DFT results

AgCu7 [Fm-3m] / r²SCAN / lattice constant a: 7.316 Å / density: 9.375 g/cm³ / mean distance to the nearest neighbour: 2.587 Å
LaPd4Ag2 [I4/mmm] / r²SCAN / lattice constant a: 6.849 Å / lattice constant c: 5.443 Å / density: 10.15 g/cm³ / mean distance to the nearest neighbour: 2.756 Å
MgCdS2 [I41/amd, #141] / r²SCAN / lattice constant a: 5.337 Å / lattice constant c: 10.71 Å / density: 4.374 g/cm³ / mean distance to the nearest neighbour: 2.609 Å
Ni2In3 [P-3m1, #164] / r²SCAN / lattice constant a: 4.374 Å / lattice constant c: 5.310 Å / density: 8.718 g/cm³ / mean distance to the nearest neighbour: 2.628 Å / shortest distance from Ni to its first shell of neighbours: 2.626 Å / longest distance from Ni to its first shell of neighbours: 2.938 Å; vs measured: a = 4.387, c = 5.295 Å (diffraction)
InGaSe2Te [Cm], -0.75% biaxial strain in the (001) plane / r²SCAN+D3(BJ) / lattice constant a: 6.922 Å / lattice constant b: 3.999 Å / lattice constant c: 20.06 Å / density: 5.661 g/cm³ / mean distance to the nearest neighbour: 2.551 Å / shortest distance from Ga to its first shell of neighbours: 2.327 Å
BaTeI [Immm, #71] / r²SCAN / lattice constant a: 4.910 Å / lattice constant b: 6.721 Å / lattice constant c: 16.30 Å / density: 4.838 g/cm³ / mean distance to the nearest neighbour: 3.273 Å
Al3PAs2 [I-4m2], -0.8% biaxial strain in the (110) plane / r²SCAN / lattice constant a: 3.966 Å / lattice constant c: 16.67 Å / density: 3.315 g/cm³ / mean distance to the nearest neighbour: 2.412 Å / shortest distance from Al to its first shell of neighbours: 2.385 Å / longest distance from Al to its first shell of neighbours: 2.440 Å
AuSiAs [R3m, #160] / r²SCAN / lattice constant a: 3.648 Å / lattice constant c: 17.68 Å / density: 7.334 g/cm³ / mean distance to the nearest neighbour: 2.333 Å